First-principles data

crystal	space group	case	method	remark	result	observed
LaOBr	P4/nmm	-	r2SCAN+D4	-	volume 21.4 Å³ per atom	volume 21.31 Å³/atom (diffraction)
Sr3Sn4Se7	Imm2	-	HSE06	-	calculated smallest direct gap 1.07 eV	-
NV⁻ colour centre with one back-position Ge atom in diamond strained by (−0.4, 0, −0.4)%	-	-	r2SCAN energies of spin-polarised determinants	-	E_singlet − E_triplet 0.21 eV	-
MoSe2 doped to 10^20 cm⁻³ with niobium and grown at 1100 °C in 10^−2.5 bar of hydrogen with the anion chemical potential a fraction 0.7 of the way from the anion-poor to the anion-rich limit	-	-	VASP (PBEsol with hybrid band edges)	in holes, at the solubility limit	log₁₀(doping limit/cm⁻³) 20.77	-
Mg3MoO6	R3	-	r2SCAN+rVV10	-	volume 10.4 Å³ per atom	-
SiO2: α-quartz with 2 N and 1 O added, structure 7c0c7b	-	-	our DFT code (PBEsol)	-	net change in energy since the start -1.36 eV	-
CaPtSi3	I4mm	(110) face	r2SCAN	-	γ_surf 1.09 J/m^2	-
YBiCl6	Fdd2	-	HSE06	-	calculated band gap 5.14 eV	-